In experiments on Fe3O4 (Fd-3m), the volume is 10.58 Å³/atom (diffraction). CHGNet 0.3.0 (machine-learned potential) predicts that magnetite (Fe3O4) (Fd-3m) (remark: not the ground state) has a cell volume per atom of 11 A^3/atom.
PET-OMat-S (machine-learned potential) predicts that NiPtCoFe (Pmmm) has a cell volume per atom of 12 A^3/atom.